DFT results

SevenNet-0 (machine-learned potential) gives BiNa₂Cs (R3m) a ΔHf of -0.4 eV/atom.
DFT-r2SCAN predicts that In₄RhLa₂Ge₂ (I4/mmm) has a DOS within ~0.2 eV of EF of 0.411 states/eV per atom, a G_VRH of 42.20 GPa, a Hill Young's modulus EH of 106.3 GPa, a c11 of 127.5 GPa, a c12 of 44.79 GPa and a c13 of 42.80 GPa.
MACE-MPA-0 (machine-learned potential) predicts that SnSiGe₂ (Pmm2) has a compression modulus of 63 GPa.
DFT-r2SCAN predicts that delta-Ni₃Nb (shear strain of +0.75% between the [010] and [100] directions) has a DOS within ~0.2 eV of EF of 0.621 states/eV per atom, an E_strain of 0.131 meV atom⁻¹ and a shear stress σs of 0.447 GPa.
DFT-r2SCAN predicts that Sr4MgZnSb4 (Cm) (-0.75% biaxial strain in the (001) plane) has an a of 17.60 Å, a cell length b of 4.684 Å, a unit-cell parameter c of 8.051 Å, a ρ_calc of 4.640 g/cc, a mean NN distance of 3.010 Å and a minimum first-shell distance around Sb of 2.766 Å.
AM05 predicts that TiZnCu₂S₄ (I-4) has a conduction-band effective mass of 0.77 m0.
HISS gives MnRh (Pm-3m) a calculated electronic band gap of 0.0 eV.
r2SCAN+D3(BJ) gives SnZrHfSe₆ (R-3) (R-3 configuration, 100% heteroatomic pairs) a mean atomic volume of 26 A^3/atom.
DFT-r2SCAN predicts that PbMg₆Ba₂Si₂ (Cm) has a ρ_calc of 3.774 g/cc, a mean NN distance of 2.895 Å, an a of 17.18 Å, a cell length b of 9.404 Å, a unit-cell parameter c of 8.600 Å and a ∠(a, c) of the conventional cell of 120.0 °.
HSE06+D3(BJ) gives C6H4BrNO (P21) (at 3 GPa) a calculated minimum vertical band gap of 2.308 eV.
r2SCAN+D3(BJ) predicts that C₁₄H₈Fe₂N₆O₄S₄ (P-1) (pressurized to 8 GPa) has a calculated electronic band gap of 1.3 eV.
SevenNet-0 (machine-learned potential) gives ZnAg₉ (P4/m) a compression modulus of 88 GPa.
SevenNet-l3i5 (machine-learned potential) gives Ni₂PdCu₅ (I4/mmm) a mean atomic volume of 12 A^3/atom.
WC gives rhombohedral KNbO3 (R3m) (-1.5% biaxial strain in the (11-20) plane) an E_strain of 5.132 meV atom⁻¹ and a direction-averaged in-plane stress σip (positive for tension) of -4.770 GPa.
DFT-PBEsol gives Mo2VTe4 (P-1) (on the lattice of Ti2VTe4) a mean NN distance of 2.692 Å and a mean distance between the molybdenum site and the 6 closest atoms of 2.789 Å.
PET-OMat-S (machine-learned potential) predicts that V4RhPt (F-43m) has a G_VRH of 93.11 GPa, a Hill Young's modulus EH of 240.1 GPa, a c11 of 284.0 GPa, a c12 of 143.3 GPa, a c44 of 112.3 GPa and a Poisson's ratio (Voigt–Reuss–Hill average) of 0.290.
DFT-HSE06 gives AcLi₂NaP₂ (P-3m1) a mean atomic volume of 20 A^3/atom.
DFT-r2SCAN gives Ag₂CaSe₄ (I4₁/a) a ρ_calc of 5.499 g/cc, a mean NN distance of 2.580 Å, an a of 7.485 Å and a mean distance between the selenium site and the 2 closest atoms of 2.517 Å.
HSE12s predicts that CrNb₇ (I4/mmm) has a DOS within ~0.2 eV of EF of 1.110 states/eV per atom.
PBEsol+D3 predicts that La₄SeS₃O₄ (Cm) (pressurized to 4 GPa) (remark: doubtful) has a directional harmonic mean hole mass ⟨1/mh*⟩⁻¹ of 0.860 m0.
When unstrained SnHgAg2Se4 (Pmn21) is measured, the volume is 27.13 Å³/atom (diffraction). DFT-r2SCAN gives wurtzite-stannite SnHgAg₂Se₄ (+2% strain applied along the [001] axis) a mean atomic volume of 28 A^3/atom.
vdW-DF-cx gives C₂H₄N₂Se₂ (P2₁/c) a conduction-band effective mass of 1.15 m0.
PBEsol+DMFT gives RuCaSrBaO₆ (F-43m) (remark: not the ground state) a largest local d moment surviving at long times in the paramagnet of 1.372 μB, a largest instantaneous d-shell magnetic moment of 2.072 μB and a quasiparticle mass enhancement of 2.207.
Experiment gives unstrained Sb2Se2Te (R3m) a volume of 28.79 Å³/atom (diffraction). DFT (LDA) gives Sb₂Se₂Te (R-3m) (-1% strain applied along the [11-20] axis) a mean atomic volume of 27 A^3/atom.